disilicon dinitride oxide (Si2N2O) (Cmc21), -1% uniaxial strain along [001] | PBEsol | a-axis length 8.943 Å | length of lattice vector b 5.527 Å | lattice parameter c 4.819 Å | mass density 2.794 g/cc | mean NN distance 1.669 Å | shortest N–X distance (X in the first shell) 1.721 Å [measured: Si2N2O (Cmc21): a = 8.891, b = 5.478, c = 4.83 Å (diffraction, on the paper's own axes); unstrained Si2N2O (Cmc21): density 2.8 g/cm³ (theoretical (fully dense) density)]
LiLaTi2O6 (I-42m), at 3 GPa | r²SCAN | a-axis length 5.359 Å | lattice parameter c 7.742 Å | mass density 5.042 g/cc | mean NN distance 2.037 Å | shortest La–X distance (X in the first shell) 2.473 Å | longest La bond length in the first coordination shell 2.680 Å
Sn3GeSi2N8 (Imm2), -0.8% biaxial strain in the (010) plane | PBEsol | a-axis length 5.928 Å | length of lattice vector b 6.094 Å | lattice parameter c 8.425 Å | mass density 6.514 g/cc | mean NN distance 1.940 Å | shortest Si–X distance (X in the first shell) 1.855 Å
SnGeSi2O8 (C2) | PBEsol | a-axis length 7.136 Å | length of lattice vector b 7.122 Å | lattice parameter c 7.250 Å | mass density 3.385 g/cc | mean NN distance 1.668 Å | conventional-cell β 90.00 degrees
HfMoO5 (Pmn21), at 4 GPa | PBEsol | a-axis length 3.796 Å | length of lattice vector b 3.887 Å | lattice parameter c 13.03 Å | mass density 6.123 g/cc | mean NN distance 1.870 Å | shortest O–X distance (X in the first shell) 1.728 Å
Ba3Sn2Te7 (I4/mmm) | PBEsol | a-axis length 5.573 Å | lattice parameter c 27.97 Å | mass density 5.896 g/cc | mean NN distance 3.014 Å | shortest Te–X distance (X in the first shell) 2.737 Å | longest Te bond length in the first coordination shell 3.132 Å
NiIn2S4 (Fd-3m), -1.5% uniaxial strain along [111] | PBEsol | a-axis length 10.35 Å | mass density 4.992 g/cc | mean NN distance 2.318 Å | shortest S–X distance (X in the first shell) 2.196 Å | longest S bond length in the first coordination shell 2.207 Å | mean transverse strain ε_trans 0.472 % [measured: unstrained NiIn2S4 (inverse spinel, Fd-3m): density 4.8 g/cm³; unstrained NiIn2S4 (spinel, Fd-3m): a = 10.464 Å]
Ni4GaGe3 (Pmc21) | PBE | a-axis length 3.823 Å | length of lattice vector b 11.52 Å | lattice parameter c 4.957 Å
Mg3S2Se (P3m1), at 4 GPa | PBE | a-axis length 4.004 Å | lattice parameter c 9.826 Å | mass density 2.629 g/cc | mean NN distance 2.432 Å | avg. NN distance at the Mg site (4 neighbors) 2.454 Å
Tl2MnVF7 (Imma) | PBE+U | a-axis length 7.957 Å | length of lattice vector b 11.06 Å | lattice parameter c 8.495 Å
Ga8TeSe7 (P3m1) | PBE+D3(BJ) | a-axis length 3.819 Å | lattice parameter c 32.02 Å | mass density 5.083 g/cc | mean NN distance 2.480 Å | shortest Te–X distance (X in the first shell) 2.612 Å | longest Te bond length in the first coordination shell 2.612 Å
Mg2Cd4ZnS7 (R-3m), +2% biaxial strain in the (0001) plane | PBE | a-axis length 3.866 Å | lattice parameter c 64.33 Å | mass density 4.714 g/cc | mean NN distance 2.689 Å | shortest Cd–X distance (X in the first shell) 2.740 Å | longest Cd bond length in the first coordination shell 2.759 Å
Tm3FeB5C2 (Cmcm) | PBE | a-axis length 3.400 Å | length of lattice vector b 15.10 Å | lattice parameter c 9.414 Å
NbWS4 (Cm), -1.2% biaxial strain in the (100) plane | PBE+D3(BJ) | a-axis length 11.95 Å | length of lattice vector b 3.191 Å | lattice parameter c 5.542 Å | mass density 6.442 g/cc | mean NN distance 2.411 Å | shortest S–X distance (X in the first shell) 2.402 Å
LiBiTi2O6 (Pmm2), -1.2% uniaxial strain along [100] | PBE | a-axis length 3.675 Å | length of lattice vector b 7.619 Å | lattice parameter c 4.915 Å | mass density 4.919 g/cc | mean NN distance 1.917 Å | shortest Li–X distance (X in the first shell) 1.975 Å
Ti3VO8 (P-4m2), +1.5% uniaxial strain along [001] | PBE | a-axis length 3.771 Å | lattice parameter c 9.775 Å | mass density 3.853 g/cc | mean NN distance 1.935 Å | shortest O–X distance (X in the first shell) 1.922 Å | longest O bond length in the first coordination shell 2.037 Å